{"compound": "TiHfGe2Si2", "space_group": "F222, #22", "method": "rev-vdW-DF2", "N(E) within ~0.2 eV of E_F [states/eV per atom]": 0.349}
{"compound": "Pb3S2Se", "space_group": "P-3m1", "system": "+1.5% uniaxial strain along [0001], other dimensions held", "method": "SevenNet-0 (machine-learned potential)", "strain energy E_s [meV per atom]": 1.236, "applied uniaxial stress (σ > 0 for tension) [GPa]": 0.933}
{"compound": "CuAl2O4 (copper aluminate)", "space_group": "Fd-3m, #227", "method": "r2SCAN+D3(BJ)", "V/N [Å^3/atom]": 9.3, "experiment": "volume 9.33 Å³/atom (diffraction)"}
{"compound": "Zn5CdSeTe5", "space_group": "P3m1, #156", "system": "(11-20) plane strained biaxially by +0.8%", "method": "Stillinger-Weber (force field)", "strain energy E_s [meV per atom]": 0.961, "avg. in-plane stress (+ = tension) [GPa]": 0.680}
{"compound": "LiIn3As2Se2", "space_group": "P-4m2", "method": "r2SCAN", "m_e* [m0]": 0.08}
{"compound": "TiOF2", "space_group": "P4/mmm", "method": "GW (G0W0@LDA)", "theoretical smallest direct gap [eV]": 4.182}
{"compound": "Co4Al3Fe", "space_group": "P4/mmm", "system": "+3% biaxial strain in the (100) plane", "method": "LDA", "largest on-site spin moment [μB]": 2.837}
{"compound": "TiFe2CaO6", "space_group": "R3, #146", "method": "PBEsol", "remark": "doubtful", "reciprocal of the direction-averaged inverse hole effective mass [m0]": 4.088}
{"compound": "LiNaClBr", "space_group": "R3m, #160", "system": "under 1.5 GPa pressure", "method": "LDA", "V/N [Å^3/atom]": 18.9}
{"compound": "InGaPAs", "space_group": "R3m", "method": "SevenNet-0 (machine-learned potential)", "lowest optical-branch frequency at the BZ center (negative for an imaginary mode) [cm⁻¹]": 64.38}
{"compound": "V3C2", "space_group": "Pnma, #62", "method": "r2SCAN", "remark": "doubtful: it includes the strain energy of another functional's geometry", "heat of formation [eV atom⁻¹]": -0.59}
{"compound": "MoTe2 (molybdenum ditelluride)", "system": "atomically thin sheet", "method": "PBE0@PBE", "theoretical smallest direct gap [eV]": 2.314}
{"compound": "Ta2AgLiO6", "space_group": "R32, #155", "system": "(0001) plane strained biaxially by -1.5%", "method": "PBEsol", "strain energy E_s [meV per atom]": 4.472, "avg. in-plane stress (+ = tension) [GPa]": -4.013}
{"compound": "ScAl2", "space_group": "Fd-3m", "system": "on the lattice of YAl2", "method": "PBEsol", "theoretical band-gap energy [eV]": 0.00, "experiment": "unstrained ScAl2 (C15 (Cu2Mg type), Fd-3m): band gap 0 eV (a metal, no gap)"}
{"compound": "Ga2In2As3Sb", "space_group": "Pm, #6", "system": "(001) plane strained biaxially by +2%", "method": "PET-MAD-S 1.6 (machine-learned potential)", "V/N [Å^3/atom]": 27.7}
{"compound": "Hf2SrBaO6", "space_group": "P4/mmm, #123", "system": "(001) plane strained biaxially by +1.6%", "method": "PBE", "V/N [Å^3/atom]": 15.0}